Calculated properties

Q: What does PBE give for Fe₂CoPt intermetallic (space group #38)?
A: The mean density of states in a window of roughly ±0.4 eV centred on EF is 1.017 states/eV per atom, the spin polarization near the Fermi level is -51.17 % and the maximum atom-resolved spin moment is 2.830 μB.

Q: What does r2SCAN give for HfMn₆Sn₆ intermetallic (space group #191)?
A: The mean density of states in a window of roughly ±0.4 eV centred on EF is 0.498 states/eV per atom, the spin polarization near the Fermi level is 0.77 % and the maximum atom-resolved spin moment is 2.639 μB.
Measurements on it find an ordered moment of 2.18 μB (powder, for Mn, 2 K, neutron diffraction).

Task: estimate the PBE result for the hafnium titanium tantalum nitride HfTiTaN₃ (space group #164) (+1.5% (0001) biaxial strain).
Answer: mean density of states in a window of roughly ±0.4 eV centred on EF 0.386 states/eV per atom

Task: estimate the PBE result for the hafnium zirconium tantalum oxide HfZrTa₂O₈ (space group #115) (remark: doubtful).
Answer: mean density of states in a window of roughly ±0.4 eV centred on EF 0.550 states/eV per atom

Q: What does r2SCAN give for the zirconium titanium hafnium silicide Zr₂Ti₂Hf₃Si₅ (space group #5) (at 6 gigapascals)?
A: The mean density of states in a window of roughly ±0.4 eV centred on EF is 0.605 states/eV per atom.

Task: estimate the LDA result for Fe₂O₄Si (space group #42) (shear strain of +2.25% between the [010] and [100] directions) (remark: doubtful).
Answer: mean density of states in a window of roughly ±0.4 eV centred on EF 0.603 states/eV per atom

Q: What does PBEsol give for the lanthanum yttrium vanadium oxide LaYV₂O₆ (space group #31) (shear strain of +1.5% between the [001] and [100] directions)?
A: The mean density of states in a window of roughly ±0.4 eV centred on EF is 0.483 states/eV per atom, the spin polarization near the Fermi level is 94.08 %, the maximum atom-resolved spin moment is 1.748 μB, the strain energy is 0.590 meV atom⁻¹ and the σ_shear is 1.105 GPa.

Q: What does revTPSS give for the tantalum tungsten oxide TaW₃O₈ (space group #47) (-0.75% (100) biaxial strain)?
A: The mean density of states in a window of roughly ±0.4 eV centred on EF is 0.396 states/eV per atom.

Q: What does PBEsol give for the tungsten molybdenum nitride WMo₂N₃ (space group #187) (+2% (112̄0) biaxial strain)?
A: The mean density of states in a window of roughly ±0.4 eV centred on EF is 0.486 states/eV per atom, the strain energy is 18.66 meV atom⁻¹ and the mean in-plane stress σ∥ (positive = tensile) is 14.84 GPa.

Q: What does WC give for B₂Cr₅Si (space group #140)?
A: The mean density of states in a window of roughly ±0.4 eV centred on EF is 0.994 states/eV per atom.

Task: estimate the r2SCAN result for the cobalt nickel germanide Co₃Ni₄Ge₄ (space group #156).
Answer: mean density of states in a window of roughly ±0.4 eV centred on EF 0.808 states/eV per atom

Q: What does PBE give for tetragonal Ba₂CuO₆Tl₂ (uniaxially strained by +4.5% along [110])?
A: The mean density of states in a window of roughly ±0.4 eV centred on EF is 0.116 states/eV per atom, the strain energy is 8.913 meV atom⁻¹ and the σ_uniaxial (tensile > 0) is 3.802 GPa.

Task: estimate the PBEsol result for Ti3NbCo12 (space group Cmmm) (at 5 GPa).
Answer: mean density of states in a window of roughly ±0.4 eV centred on EF 1.226 states/eV per atom

Q: What does PBE give for C₂SiTaTi₂ (space group #186) (+2.25% (0001) biaxial strain)?
A: The mean density of states in a window of roughly ±0.4 eV centred on EF is 0.357 states/eV per atom and the mean in-plane stress σ∥ (positive = tensile) is 6.684 GPa.

Q: What does PBE+U give for F₃Fe₂O (space group #63) (remark: not the ground state; doubtful)?
A: The mean density of states in a window of roughly ±0.4 eV centred on EF is 0.270 states/eV per atom and the spin polarization near the Fermi level is -100 %.

Task: estimate the LDA (VWN) result for the cobalt germanide CoGe₂ (space group #64) (+1% (001) biaxial strain).
Answer: mean density of states in a window of roughly ±0.4 eV centred on EF 0.430 states/eV per atom